Computed values

According to TPSS, BiSb in P63/mmc has a mean atomic volume of 32.5 A^3/atom.
According to DFT (PBE), C54 TiSi$_2$ in Fddd (+2.4% uniaxial deformation along [010]) has a mean atomic volume of 14.5 A^3/atom. Experiment gives unstrained TiSi2 (Fddd) a volume of 14.14 Å³/atom (diffraction).
At the r2SCAN meta-GGA level, Ag$_2$NiAl in P3m1 (at a pressure of 2.5 GPa) shows a mean atomic volume of 14.7 A^3/atom.
According to PET-MAD-S 1.6+D3(BJ) (machine-learned potential), HgZn$_5$Te$_6$ in Cm ((100) plane strained biaxially by -2%) has a mean atomic volume of 28.2 A^3/atom.
According to PET-OMat-S (machine-learned potential), BiAlO$_3$ in R3m (+1.5% uniaxial deformation along [11$\bar{2}$0]) has a mean atomic volume of 11.6 A^3/atom.
At the r2SCAN meta-GGA level, ordered GeSe$_{0.8}$Te$_{0.2}$ in C2/m (at a pressure of 1.5 GPa) shows a mean atomic volume of 22.5 A^3/atom.
According to PBE+D3(BJ), KBr in Pm$\bar{3}$m has a mean atomic volume of 30.8 A^3/atom. When KBr (Fm-3m) is measured, the volume is 35.94 Å³/atom (diffraction).
At the MS2 level, A-type Y$_2$O$_3$ in P$\bar{3}$m1 shows a mean atomic volume of 13.5 A^3/atom. In the lab, Y2O3 (Ia-3) shows a volume of 14.81 Å³/atom (diffraction).
At the PBE+D3 level, Ga4AsPSb2 in Pm (remark: doubtful: the cell isn't fully relaxed) shows a mean atomic volume of 25.6 A^3/atom.
At the DFT (PBEsol) level, BaTiS$_3$ in P4mm shows a mean atomic volume of 21.7 A^3/atom. In the lab, BaTiS3 (P63/mmc) shows a volume of 22.92 Å³/atom (diffraction).
According to SevenNet-0 (machine-learned potential), LuAlO3 in R3c has a mean atomic volume of 10.3 A^3/atom.
According to vdW-DF, CaF$_2$ in P4$_2$/mnm has a mean atomic volume of 16.6 A^3/atom. In the lab, CaF2 (Fm-3m) shows a volume of 13.59 Å³/atom (298 K, diffraction).
According to DFT (PBEsol), hcp Cu in P63/mmc has a mean atomic volume of 11.3 A^3/atom. Measurements on Cu (Fm-3m) find a volume of 11.60 Å³/atom (diffraction).
According to DFT-LDA, MnNi in R$\bar{3}$m (remark: doubtful) has a mean atomic volume of 10.0 A^3/atom. Experiment gives MnNi (P4/mmm) a volume of 11.89 Å³/atom (diffraction).
According to rSCAN, In$_2$B$_3$PSb$_4$ in R3m has a mean atomic volume of 22.2 A^3/atom.
At the DFT (PBE) level, wurtzite BeO in P6$_3$mc shows a mean atomic volume of 7.0 A^3/atom. In experiments on it, the volume is 6.90 Å³/atom (diffraction).
According to DFT (PBEsol), ZnSe has a mean atomic volume of 22.4 A^3/atom. In experiments on it, the volume is 22.55 Å³/atom (diffraction).
According to DFT (PBE), RbKCl2 in P4/mmm (+0.5% uniaxial strain along [100]) has a mean atomic volume of 35.3 A^3/atom.
At the SevenNet-l3i5 (machine-learned potential) level, orthorhombic CoRuPt2Ni4 in Pmmm shows a mean atomic volume of 12.5 A^3/atom.
At the PET-OMat-S (machine-learned potential) level, Ta$_4$Co$_7$Ag in C2/m shows a mean atomic volume of 13.3 A^3/atom.
According to Tersoff (force field), moissanite-6H (SiC) (input structure in space group P63mc) has a mean atomic volume of 10.1 A^3/atom. In the lab, SiC (P63mc) shows a volume of 10.36 Å³/atom (6-layer polytype, diffraction).
According to DFT (PBE), Zr$_4$AlN$_3$ in P6$_3$/mmc has a mean atomic volume of 14.3 A^3/atom.
According to PW91, Ba2BiNbO6 in P4/mmm (at 4 GPa) has a mean atomic volume of 15.9 A^3/atom.
At the DFT (PBEsol) level, LaBiRu2O6 in R32 (at 7.5 GPa) shows a mean atomic volume of 11.6 A^3/atom.
According to r2SCAN meta-GGA, L12 Pd$_3$Sn has a mean atomic volume of 16.1 A^3/atom. In experiments on it, the volume is 15.71 Å³/atom (diffraction).
At the SevenNet-l3i5 (machine-learned potential) level, TiCo$_2$Al in P4/mmm shows a mean atomic volume of 12.5 A^3/atom.
According to DFT (PBE), In2GaAlS6 in R3 (at 1 GPa) has a mean atomic volume of 20.1 A^3/atom.
At the r2SCAN meta-GGA level, ordered In$_{0.75}$Al$_{0.25}$Sb in Cm shows a mean atomic volume of 33.7 A^3/atom.
At the DFT (PBEsol) level, cubic LaMnO$_3$ shows a mean atomic volume of 11.4 A^3/atom. In experiments on LaMnO3 (Pnma), the volume is 12.12 Å³/atom (diffraction).
At the PET-MAD-S 1.6 (machine-learned potential) level, In$_2$Al$_5$BN$_8$ in P3m1 shows a mean atomic volume of 11.1 A^3/atom.
According to r2SCAN meta-GGA, ordered Zr$_{0.75}$Ti$_{0.25}$O$_2$ in Amm2 has a mean atomic volume of 11.0 A^3/atom.
At the DFT-LDA level, Mg$_2$GePBr$_3$ in P4/mmm shows a mean atomic volume of 22.2 A^3/atom.